{"compound": "hexagonal CdSe", "system": "based on the r²SCAN-rVV10 crystal structure", "method": "AFQMC, under hydrostatic pressure", "remark": "in a supercell of 12 atoms, carried to the infinite crystal by the RPA", "bulk modulus [GPa]": 59, "experiment": "bulk modulus 53 GPa (wurtzite)"}
{"compound": "delta3-MoN", "method": "PBEsol, Reuss's bound at 300 K, on the crystal relaxed again in that", "bulk modulus [GPa]": 348, "experiment": "bulk modulus 345 GPa (powder, synchrotron X-ray diffraction in a diamond anvil cell)"}
{"compound": "orthorhombic InVO4", "method": "DFT (PBEsol)", "bulk modulus [GPa]": 82, "experiment": "bulk modulus 69 GPa (CrVO4-type)"}
{"compound": "Mg3Al2Si3O12", "space_group": "#230", "method": "r²SCAN0", "bulk modulus [GPa]": 184, "experiment": "bulk modulus 176.6 GPa (pyrope, adiabatic)"}